Task: estimate the mTASK result for carlinite (Tl$_{2}$S) (r2SCAN+rVV10 optimized structure).
Answer: computed smallest direct band-gap energy E$_{g}$,dir 2.16 eV
Experiment gives it a band gap of 1.12 eV (anti-CdI2-type superstructure, optical absorption).

Task: estimate the HSE06 result for aragonite-type SrCO$_{3}$.
Answer: computed band-gap energy 6.5 eV

Task: estimate the r2SCAN+U result for trippkeite CuAs$_{2}$O$_{4}$.
Answer: bulk modulus 38 GPa

Q: What does PBEsol give for full-Heusler Ni$_{2}$ZrSn?
A: The cell volume per atom is 15 Å^3/atom.
Measurements on it find a volume of 15.38 Å³/atom (diffraction).

Q: What does mBJ give for monoclinic Li$_{2}$In$_{2}$GeS$_{6}$ in Cc (single point on the r2SCAN geometry)?
A: The computed smallest direct band-gap energy E$_{g}$,dir is 3.13 eV.
Measurements on it find a band gap of 3.45 eV (powder).

Q: What does r2SCANh give for orthorhombic YFeO$_{3}$ in Pnma?
A: The spin moment of iron is 3.93 μ_B.

Task: estimate the B3LYP result for NaCl-type LaS.
Answer: cell volume per atom 26 Å^3/atom
In the lab, it shows a volume of 25.08 Å³/atom (diffraction).

Task: estimate the r2SCAN+D4 result for cubic HgTe in F-43m (remark: without LO-TO splitting).
Answer: maximum zone-center phonon frequency (no LO-TO splitting) 104 1/cm
Experiment gives HgTe (zinc blende, F-43m) a highest zone-centre phonon of 116 cm⁻¹ (film, 1.5 K, resonant Raman scattering).

Q: What does vdW-DF3-opt2 give for orthorhombic InBr in Cmcm?
A: The cell parameter a is 4.488 Å, the b is 12.277 Å and the unit-cell edge length c is 4.604 Å.
Experiment gives it a = 4.46, b = 12.39, c = 4.73 Å (diffraction, on the paper's own axes).

Q: What does PET-MAD (a learned potential that was trained on r2SCAN), at its own relaxed structure and not DFT's give for hexagonal Laves phase LaOs$_{2}$?
A: The ΔE$_{f}$ is 0.0 eV/atom.

Task: estimate the B3LYP result for epsilon-FeSi (remark: in its own antiferromagnetic order).
Answer: magnetization M 0.0 Bohr magnetons per atom
As measured, FeSi (phase not stated) has a saturation moment per atom of 0.1 μB (5 K, disordered alloy, per Fe atom, magnetisation measurements).

Q: What does r2SCAN+rVV10 give for cubic Laves phase SmRh$_{2}$?
A: The cell volume per atom is 18 Å^3/atom.
Experimentally, it has a volume of 17.86 Å³/atom (diffraction).

Task: estimate the HSE06, corrected for spin-orbit coupling result for AuCd-type MoPt.
Answer: ΔE$_{f}$ -0.3 eV/atom

Task: estimate the PBE+U result for rock-salt MnS.
Answer: cell parameter a 5.277 Å
In experiments on it, a = 5.224 Å (α, 299 K, synthetic).

Task: estimate the r2SCAN-L result for tetragonal BaCuTeF in P4/nmm.
Answer: cell parameter a 4.425 Å and unit-cell edge length c 9.403 Å
When BaCuTeF (P4/nmm) is measured, a = 4.43, c = 9.371 Å (cell quoted from ICSD entry 245624).

Q: What does optB86b-vdW give for cubic BaB$_{6}$ in Pm-3m?
A: The cell parameter a is 4.260 Å.
In the lab, it shows a = 4.28 Å (CaB6 type, X-ray diffraction).

Task: estimate the HSE06+D3 result for cubic CoSe$_{2}$ (remark: D3 may have made this false).
Answer: computed band-gap energy 0.0 eV
Measurements on it find a band gap of 0 eV (a metal, no gap).

Q: What does HSE06 give for tetragonal CsInCl$_{3}$ in I4/m (r2SCAN+rVV10 optimized structure)?
A: The computed band-gap energy is 2.6 eV.
Experiment gives CsInCl3 (I4/m) an optical gap of 2.9 eV (charge-ordered distorted double perovskite, 300 K, optical absorbance in diamond anvil cell).

Task: estimate the r2SCAN0 result for Magnéli phase Ti$_{4}$O$_{7}$.
Answer: cell parameter a 5.633 Å, b 6.925 Å, unit-cell edge length c 7.080 Å, angle between the b and c axes 63.46 deg, lattice parameter β 71.34 deg and interaxial angle gamma 75.84 deg
Experimentally, Ti4O7 (P-1) has a = 5.593 Å (X-ray diffraction, on the paper's own axes).

Q: What does rVV10 give for sillenite-type Bi$_{12}$TiO$_{20}$?
A: The ΔE$_{f}$ is -1.5 eV/atom.

Q: What does DD-r2SCANH with spin-orbit coupling give for tetragonal Na$_{2}$ZnGe$_{2}$Se$_{6}$ in I4/mcm (r2SCAN+rVV10 optimized structure)?
A: The computed smallest direct band-gap energy E$_{g}$,dir is 2.80 eV.

Task: estimate the HSE06 result for gamma-CuTi-type ZrAg.
Answer: cell parameter a 3.465 Å and unit-cell edge length c 6.677 Å
Experimentally, ZrAg (P4/nmm) has a = 3.471, c = 6.603 Å (B11).

Task: estimate the r2SCAN+D4 result for KPb2Cl5 in P21/c (remark: it relaxed far from the starting structure).
Answer: rigidity modulus μ of the isotropic aggregate 12.8 GPa, orientation-averaged Young's modulus 33.1 GPa, polycrystalline Poisson's ratio ν 0.293, C$_{11}$ 46.5 GPa, C$_{12}$ 20.3 GPa and C$_{13}$ 21.9 GPa
Experimentally, it has a shear modulus of 11.1 GPa (G55, approximate) and a Young's modulus of 27 GPa (single crystal, E3, along axis 3, approximate).

Task: estimate the PBE result for monoclinic Na$_{7}$Co$_{2}$O$_{6}$ in C2/c.
Answer: cell parameter a 14.889 Å, b 5.798 Å, unit-cell edge length c 10.588 Å and lattice parameter β 105.05 deg